Task: estimate the HSE06@PBE result for a two-dimensional structure of orthorhombic silicon diphosphide (Pbam) (1-layer slab).
Answer: E_vac − E_VBM 6.06 eV

Q: What does GGA-PBEsol give for InGaAlSb3 (P3m1)?
A: The cell volume per atom is 30.8 Å³/atom.

Q: What does r²SCAN+rVV10 give for a two-dimensional structure of CdH2O2 (P-3m1) (layer count 3)?
A: The calculated VBM–CBM gap is 2.40 eV.
When CdH2O2 (P-3m1) is measured, the band gap is 4.45 eV (nanostructure, 40 nm, optical absorption).

Task: estimate the revPBE result for the (010) surface of Si3Ge (Cc) (6.7 Å layer with hydrogen surface passivation).
Answer: calculated minimum vertical band gap 0.978 eV

Task: estimate the GGA-PBE result for Al2PAs (C2).
Answer: bulk modulus B0 75 GPa

Q: What does MACE-MPA-0 (machine-learned potential) give for Hf2TiSnO8 (Cm)?
A: The ΔHf is -3.07 eV per atom.

Task: estimate the rev-vdW-DF2 result for a two-dimensional structure of GeBiSbTe4 (P21/m) (layer count 2).
Answer: E_vac − E_VBM 4.87 eV

Task: estimate the GGA-PBE result for the (010) surface of HfSiO4 (hafnium orthosilicate) (Cmmm) (t_film = 13.1 Å).
Answer: electron affinity χ 5.61 eV

Q: What does GGA-PBE give for GeSi4C4Sn (Cm) (remark: doubtful)?
A: The near-Fermi-level density of states (DOS, window half-width ≈ 0.4 eV) is 0.105 states/eV per atom.

Task: estimate the GGA-PBE result for the (100) surface of TiVGeSi3 (C2) (6.2 Å film).
Answer: surface formation energy 1.75 J/m2

Q: What does r²SCAN give for Cd4S2SeTe (Cm)?
A: The cell volume per atom is 28.6 Å³/atom.

Q: What does GGA-PBE give for FeSb2 (iron diantimonide) (Pnnm)?
A: The length of lattice vector a is 5.757 angstrom, the lattice parameter b is 6.512 angstrom, the c-axis lattice parameter is 3.316 angstrom, the crystallographic density Dx is 7.996 g/cm3, the average distance from each atom to its closest neighbor is 2.578 angstrom and the shortest nearest-neighbor distance is 2.578 angstrom.
In the lab, it shows a = 5.833, b = 6.538, c = 3.197 Å (diffraction, on the paper's own axes) and a density of 8.27 g/cm³ (seinajokite, marcasite type).

Q: What does GGA-PBEsol give for YInZn2Si2N6 (P1)?
A: The ΔE_mix vs. Cc YZnSiN3 and Cc InZnSiN3 is 3.594 meV/atom.

Q: What does HSE06@PBE give for the (001) surface of MgTa2O6 (P42/mnm) (9.2 Å film)?
A: The electron affinity χ is 4.28 eV.

Task: estimate the PET-MAD-S 1.6 (machine-learned potential) result for the (11-20) surface of SrCdF4 (R-3m) (t_film = 7.9 Å).
Answer: surface formation energy 0.58 J/m2

Task: estimate the GGA-PBE result for Ti_{Ta} in TaWMo2 (Cmm2) (11.1% Ti doping).
Answer: length of lattice vector a 3.193 angstrom, lattice parameter b 4.558 angstrom, c-axis lattice parameter 8.995 angstrom, avg. dopant–NN distance (8 neighbors) 2.788 angstrom and change in average atomic volume -0.267 %

Task: estimate the GGA-PBEsol result for the (001) surface of α-cristobalite silicon dioxide (t_film = 8.8 Å).
Answer: average distance from each atom to its closest neighbor 1.592 angstrom, z_max − z_min of the slab's atomic positions 7.902 angstrom and shortest nearest-neighbor distance 1.524 angstrom

Task: estimate the GGA-PBE result for the (111) surface of cubic BaF2 (Fm-3m) (14.4 Å film).
Answer: E_vac − E_VBM 7.25 eV

Q: What does GGA-PBEsol give for the (11-20) surface of Al4AsSb3 (R3m) (t_film = 4.3 Å)?
A: The electron affinity χ is 3.80 eV.

Q: What does r²SCAN+rVV10 give for Ti_{Sb} (3-fold site) in Sb2SSeI2 (P21/m) (1 out of 8) (remark: doubtful: it includes the strain energy of another functional's geometry)?
A: The substitutional energy is -1.91 eV.

Task: estimate the GGA-PBE result for Ca2HfZrS6 (R3).
Answer: cell volume per atom 23.9 Å³/atom

Q: What does r²SCAN give for a neutral Mg vacancy in MgTi2O4 (I41/amd) (28-atom cell, from the pure elements)?
A: The formation enthalpy is 1.68 eV.

Q: What does GGA-PBEsol give for Br substituting for Te (site 1 of 2) in a sheet of WTe2 (12.5% Br)?
A: The near-Fermi-level density of states (DOS, window half-width ≈ 0.4 eV) is 0.218 states/eV per atom.

Q: What does GGA-PBE give for the (001) surface of alpha-tin (Fd-3m) (6.5 Å layer with hydrogen surface passivation)?
A: The calculated VBM–CBM gap is 1.14 eV.
Experiment gives bulk Sn (α, Fd-3m) a band gap of 0.0 eV (300 K).

Task: estimate the LAK result for V_{Zr}⁰ (site 1 of 2) in HfZr3Ti2N6 (P-3m1) (cell size N_atoms = 48).
Answer: near-Fermi-level density of states (DOS, window half-width ≈ 0.4 eV) 0.317 states/eV per atom

Task: estimate the r²SCAN result for Sb_{Ge} in CaSiGe (R3m) (25% Sb doping).
Answer: near-Fermi-level density of states (DOS, window half-width ≈ 0.4 eV) 0.329 states/eV per atom

Task: estimate the rev-vdW-DF2 result for Sb_{Mo} (site 1 of 3) in WMo3S5Se3 (Cm) (1 out of 6).
Answer: total spin moment per cell 0.986 Bohr magnetons and maximum local spin moment 0.219 Bohr magnetons

Task: estimate the DFT-LDA result for the (100) surface of tetragonal rutile vanadium dioxide (t_film = 11.4 Å) (remark: doubtful: it includes the strain energy of another functional's geometry).
Answer: surface formation energy 1.05 J/m2

Task: estimate the GGA-PBEsol result for the (11-20) surface of InGaZnO4 (IGZO) (R3m) (t_film = 8.2 Å).
Answer: E_vac − E_VBM 5.99 eV

Task: estimate the GGA-PBE result for CoPtSi4 (C2/m).
Answer: cell volume per atom 14.5 Å³/atom

Task: estimate the GGA-PBEsol result for the (11-20) surface of SnSi2CGe2 (P3m1) (t_film = 7.6 Å).
Answer: E_vac − E_VBM 4.63 eV

Q: What does GGA-PBE give for the (100) surface of CeFeCoGe2 (I-4m2) (t_film = 8.0 Å) (remark: doubtful)?
A: The near-Fermi-level density of states (DOS, window half-width ≈ 0.2 eV) is 1.028 states/eV per atom.